First-principles data

Calculations on antifluorite Mg2Ge in Fm-3m with LDA yield a volume of 21.3 Å³/atom.

As measured, GaRu (Pm-3m) has a volume of 13.64 Å³/atom (diffraction). With GGA-PBEsol, we obtain for B2 GaRu in Pm-3m, no. 221 a volume of 13.4 Å³/atom.

Calculations on FeV3Zr2 in R-3m, no. 166 with WC yield a volume of 15.5 Å³/atom.

Calculations on SSeW in P-6m2, no. 187 (under 1 GPa) with PET-OMat-S+D3(BJ) (machine-learned potential) yield a volume of 18.4 Å³/atom.

As measured, KAlF4 (P4/mbm) has a volume of 13.06 Å³/atom (diffraction). Calculations on potassium tetrafluoroaluminate in I-4m2, no. 119 with GGA-PBEsol yield a volume of 15.4 Å³/atom.

Calculations on MoNbS8Ti2 in P-6m2, no. 187 (uniaxial strain ε = +0.8% along [11-20]) with PBE+D3(BJ) yield a volume of 18.1 Å³/atom.

With LDA, we obtain for ZrCr2MoN4 in P-3m1 (P3m1 order with 25% unlike pairs) a volume of 9.2 Å³/atom.

Calculations on CNTaW in P3m1, no. 156 with PET-OMAD-S (machine-learned potential) yield a volume of 12.8 Å³/atom.

With PBE+D4, we obtain for AlAs2B in P-3m1, no. 164 a volume of 17.5 Å³/atom.

With BLYP, we obtain for PbSiSn2 in P-4m2, no. 115 a volume of 36.7 Å³/atom.

With bond-order (force field), we obtain for Cd5SeTe4 in I-4, no. 82 a volume of 32.7 Å³/atom.

Experimentally, unstrained Si (Fd-3m) has a volume of 20.02 Å³/atom (diffraction). With GGA-PBEsol, we obtain for open-framework Si (Si24) in Cmcm (+1.5% biaxial strain in the (100) plane) a volume of 22.1 Å³/atom.

Calculations on beta-MgPd3 in Pm-3m, no. 221 with PET-OMAD-S (machine-learned potential) yield a volume of 14.9 Å³/atom.

Calculations on MoRu in R-3m, no. 166 with GGA-PBE yield a volume of 14.8 Å³/atom.

In experiments on unstrained Au2P2Pb (Cmcm), the volume is 20.64 Å³/atom (diffraction). With PET-OMat-S (machine-learned potential), we obtain for Au2P2Pb in Cmcm, no. 63 (-0.75% biaxial strain parallel to (010)) a volume of 21.4 Å³/atom.

Calculations on AlCNbTi in P-3m1, no. 164 (-0.75% biaxial strain parallel to (0001)) with GGA-PBEsol yield a volume of 13.8 Å³/atom.